First-principles data

ordered CdSnAs1.5P0.5 (space group C2, No. 5), start: r²SCAN by GW (G0W0 from r2SCAN) -> calculated bandgap energy 0.39 eV
Hf2ZrN4 (space group Cmcm, No. 63) by HSE -> calculated bandgap energy 0.71 eV
copper diphosphide (CuP2) (space group P2_1/c, No. 14) by HSE -> calculated bandgap energy 1.52 eV [lab value: band gap = 1.55 eV (optical absorption edge at room temperature)]
SrV4O10 (space group P-1, No. 2) by HSE -> calculated bandgap energy 2.69 eV
MgTi4Co5 (space group R-3m), no spin by r²SCAN -> calculated bandgap energy 0.00 eV
CaMn2SnO6 (space group R3, No. 146) by r2SCAN+U -> calculated bandgap energy 1.69 eV
LiSc3Ga4 (space group I4/mmm, No. 139) by r²SCAN -> calculated bandgap energy 0.00 eV
RuSi4P4 (space group P1, No. 1) by HSE -> calculated bandgap energy 2.24 eV [lab value: band gap = 1.9 eV (powder, diffuse reflectance)]
Ra3Ga2O5F2 (space group I4/mmm, No. 139) by HSE -> calculated bandgap energy 2.74 eV
HfSbTe (space group Immm, No. 71) by HSE -> calculated bandgap energy 0.00 eV
Ag2HgGeO4 (space group Fmm2, No. 42) by HSE06 with spin-orbit coupling -> calculated bandgap energy 0.73 eV
Cu2MgSnS4 (space group I-42m) by HSEsol -> calculated bandgap energy 1.59 eV [lab value: band gap = 1.6 eV]